First-principles data

Crystal  Symmetry  Theory  Remark  Theoretical E_gap [eV]  experiment
monoclinic Ag₅In₂Cl₁₂  C2/m  HSEsol  -  0.00  -
Ho6WO12  R-3  HSE06  4f levels left out  4.48  -
RbAlF4  P-62m  DD-RSH-CAM with spin-orbit coupling  -  14.20  -
triclinic Bi(N₃)₃  P1̄  HSE06  -  3.19  -
tetragonal ordered Cu₃Ta₀.₅Nb₀.₅Se₄  P4̄m2  r²SCAN  -  1.58  -
Ga8As7P  F-43m  r²SCAN  -  1.10  -
monoclinic Ni₄AlSi₃  Pm  r²SCAN  -  0.00  -
CuInSeS  Cc  HSE06  -  1.01  CuInSeS (alloy, I-42d): band gap = 1.2 eV
rhombohedral PbBi₆O₁₂  R3̄  r²SCAN  -  0.00  -
CdI2-type SiS₂  P3̄m1  evGW0  -  2.80  -
tetragonal Sr₂CoScAsO₃  P4/nmm  HSE06  -  0.00  -
TmGaO3  P63cm  DD-RSH-CAM  4f levels left out  6.12  -
orthorhombic VMn₂B₄  Immm  r²SCAN  -  0.00  -
cubic K₄GeSe₄  P4̄3n  r2SCAN+rVV10  -  2.62  K4GeSe4 (cubic): band gap = 2.46 eV
orthorhombic La₃InTe₆  Cmc2₁  HSE06  -  1.54  -
Hg5Te4Se  R3m  HSE06+D3  -  0.00  -
monoclinic BiSe₂  C2/m  HSE06  -  1.17  -
sulvanite-type Cu₃VTe₄  P4̄3m  HSE06  -  1.10  -
monoclinic Na₃Fe(PO₄)₂  C2/c  r2SCAN+U  -  2.71  -
orthorhombic ordered Cd₀.₅Zn₀.₅Sb  P2₁2₁2₁  HSE06  -  0.47  -
Y3Mg2CrS8  R-3m  HSE06  -  2.30  -
monoclinic BeAl₂SiN₄  Pc  r²SCAN  -  5.74  -
orthorhombic InAl₂N₃  Cmc2₁  G0W0 with spin-orbit coupling  -  3.91  -
tetragonal La₂MgSb₄  P4̄m2  r²SCAN  -  0.00  -